| Formula | Space group | Case | experiment | Functional | Volume [Å³ per atom] |
|---|---|---|---|---|---|
| Bi4SiTe7 | P-3m1 | - | - | r2SCAN+rVV10 | 33 |
| BaCd7Cu16S32Sn8 | I-42m | - | - | r2SCANh | 22 |
| Sr2Pt10H | Cmm2 | - | - | r2SCAN | 18 |
| AuSn2P | R-3m | - | - | r2SCAN | 22 |
| manganese aluminum silicide (MnAl2Si) | P63/mmc | - | - | r2SCAN | 14 |
| trirutile nickel tantalate | - | - | volume = 11.33 Å³/atom (diffraction) | HSE06 | 11 |
| CaAs2O6 | P-31m | - | - | r2SCAN | 11 |
| strontium calcium cadmium phosphide (SrCaCdP2) | Cmc21 | - | - | r2SCAN | 25 |
| intermetallic La2Ir7 | R-3m | - | - | r2SCAN | 18 |
| intermetallic Hf2AuAl3 | P63/mmc | no spin | - | r2SCAN | 17 |
| intermetallic Th2Pd | I4/mcm | - | volume = 26.55 Å³/atom (diffraction) | r2SCAN+rVV10 | 26 |
| Mg2SeS | I-42d | - | - | r2SCAN+rVV10 | 24 |
| D022 Ni3W | - | - | - | r2SCAN | 12 |
| strontium palladium arsenide (Sr2Pd5As3) | Ibam | - | - | r2SCAN | 20 |
| palladium ruthenium oxide (PdRu11O48) | C2 | - | - | r2SCAN+rVV10 | 14 |
| strontium tin nitride (Sr4SnN4) | P-1 | - | - | r2SCAN+rVV10 | 19 |